DFT results

Crystal; Symmetry; Case; Functional; Remark; Result; experiment
4H-ZnS; -; -; PBEsol; without LO-TO splitting; top zone-centre optical mode 338 cm-1; ZnS (F-43m): highest zone-centre phonon 277 cm⁻¹ (Raman scattering at room temperature)
cubic perovskite CsCaBr3; Pm-3m; -; SCAN; -; calculated band gap 5.17 eV; -
GaAlN₂; P3m1; -; GLLB-SC; -; m_e* 0.25 m_e; -
HfTiNbN₃; I4mm; -; MACE-MPA-0 (machine-learned potential); -; "Hill shear modulus 109.8 GPa; aggregate Young's modulus Y (VRH) 290.0 GPa; elastic stiffness coefficient c11 461.3 GPa; elastic stiffness coefficient c12 255.1 GPa; elastic stiffness coefficient c13 162.1 GPa; elastic stiffness coefficient c33 379.3 GPa"; -
Ga₂AlP₂Sb; I-4m2; -; PET-OMAD-S (machine-learned potential); -; formation enthalpy -0.31 eV/atom; -
zinc-blende InAs; F-43m; -; PBEsol; -; "longitudinal wave velocity of the polycrystalline aggregate 4.026 km/s; aggregate shear-wave velocity V_S 2.154 km/s; Debye temperature from elastic constants 235.1 K"; longitudinal speed of sound 4.35 km/s, transverse speed of sound 2.35 km/s, Debye temperature 249 K (sphalerite)
Li₂PdO₂; Immm; under uniaxial strain of -0.75% in the [010] direction; LAK; -; V/N 10.7 Å3/atom; unstrained Li2PdO2 (Immm): volume 10.41 Å³/atom (diffraction)
O3-NaRhO₂; -; -; PBEsol; -; m_e* 0.85 m_e; -